{"compound": "InHF2", "space_group": "#123", "system": "(001) plane strained biaxially by -1.6%", "method": "PBEsol+D3(BJ)", "atomic volume [Å³ per atom]": 15.6}
{"compound": "WMoS2Se2", "space_group": "#187", "system": "-4.5% (0001) biaxial strain, out-of-plane dimension fixed", "method": "PBE+D3(BJ)", "wavenumber of the lowest-lying optical phonon at the Brillouin zone centre (negative if imaginary) [cm^-1]": 36.92, "direction-averaged optical dielectric constant": 13.95, "static refractive index n(0) averaged over directions": 3.735}
{"compound": "Ti3AlC2", "space_group": "#194", "system": "uniaxially strained by +3% along [0001], zero transverse strain", "method": "WC", "N(E) within ~0.4 eV of EF [states/eV per atom]": 0.346, "E_strain [meV/atom]": 10.37, "σ_uniaxial (tensile > 0) [GPa]": 8.514}
{"compound": "CdZnSc4O8", "space_group": "F-43m", "method": "DFT-PBEsol", "K0 [GPa]": 157}
{"compound": "CuBiSCl2", "space_group": "Cmcm", "method": "PBE+D3(BJ)", "longest Bi–X distance (X = first-shell neighbor) [Å]": 3.124}
{"compound": "PdMoTe4", "space_group": "P2/m", "method": "r2SCAN+rVV10", "average Pd-site bond length (6 nearest neighbors) [Å]": 2.728}
{"compound": "antifluorite Rb2O", "space_group": "#225", "method": "LAK", "remark": "without LO-TO splitting", "highest Γ-point phonon frequency [cm^-1]": 186}
{"compound": "TaSiC2", "space_group": "#186", "method": "PET-OMat-S (machine-learned potential)", "remark": "without LO-TO splitting", "highest Γ-point phonon frequency [cm^-1]": 714}
{"compound": "CdZn2S2Se", "space_group": "Imm2", "method": "DFT-PBEsol", "calculated direct band gap [eV]": 1.169}
{"compound": "TaW3S8", "space_group": "#8", "system": "(100) plane strained biaxially by +1%", "method": "PBE+D3(BJ)", "atomic volume [Å³ per atom]": 17.8}
{"compound": "HfPtSi", "space_group": "F-43m", "system": "+2% biaxial strain in the (110) plane", "method": "DFT-PBE", "calculated direct band gap [eV]": 1.805}
{"compound": "Co3Cu3Sn2", "space_group": "#25", "method": "MACE-MPA-0 (machine-learned potential)", "GH [GPa]": 47.09, "modulus of elasticity (Hill average) [GPa]": 126.5, "VRH Poisson's ratio": 0.343, "speed of sound (longitudinal, polycrystalline) [km s⁻¹]": 4.601, "speed of sound (shear waves, polycrystal) [km s⁻¹]": 2.250, "Debye characteristic temperature from elastic data [K]": 316.0}
{"compound": "Sc2InGaB2N6", "space_group": "#5", "method": "DFT (LDA)", "electron effective mass m* [m_0]": 0.95}
{"compound": "anatase-type ZrO2", "space_group": "I41/amd", "system": "-2.25% uniaxial strain along [001]", "method": "PBE0@PBE", "calculated Eg [eV]": 6.50, "experiment": "unstrained ZrO2 (phase not stated): band gap = 5.8 eV"}
{"compound": "Ta4Cr2N3", "space_group": "#12", "method": "DFT (LDA)", "N(E) within ~0.2 eV of EF [states/eV per atom]": 0.754, "near-EF spin polarization [%]": -3.10, "maximum site-projected spin moment [μ_B]": 0.494}
{"compound": "Sb2STe2", "space_group": "#8", "system": "external pressure of 3 GPa", "method": "r2SCAN+D3(BJ)", "atomic volume [Å³ per atom]": 27.7}
{"compound": "LaTi3Si4", "space_group": "#6", "system": "(010) plane strained biaxially by -3.6%", "method": "revPBE", "calculated Eg [eV]": 0.00}
{"compound": "PbGe5C6", "space_group": "P3m1", "system": "on the lattice of PbSi5C6", "method": "PBE0@PBE", "calculated Eg [eV]": 2.37}
{"compound": "Li3Mn8O16", "space_group": "P-4m2", "method": "DFT-r2SCAN", "maximum site-projected spin moment [μ_B]": 3.520}
{"compound": "RbIn2FeF10", "space_group": "#51", "method": "DFT-r2SCAN", "magnetization M [μB per atom]": 0.00}
{"compound": "Sn2GeSi5", "space_group": "#6", "method": "SevenNet-l3i5 (machine-learned potential)", "remark": "without LO-TO splitting", "highest Γ-point phonon frequency [cm^-1]": 421}
{"compound": "Lu2GaAlO6", "space_group": "#146", "method": "DFT-PBE", "wavenumber of the lowest-lying optical phonon at the Brillouin zone centre (negative if imaginary) [cm^-1]": 121.5}
{"compound": "HfZrO4", "space_group": "P21", "system": "+3.6% biaxial strain in the (010) plane", "method": "DFT-PBEsol", "remark": "doubtful", "mh* (harmonic average over directions) [m_0]": 3.229}
{"compound": "LaB6", "space_group": "#221", "method": "DFT-PBE", "atomic volume [Å³ per atom]": 10.3, "experiment": "volume = 10.26 Å³/atom (diffraction)"}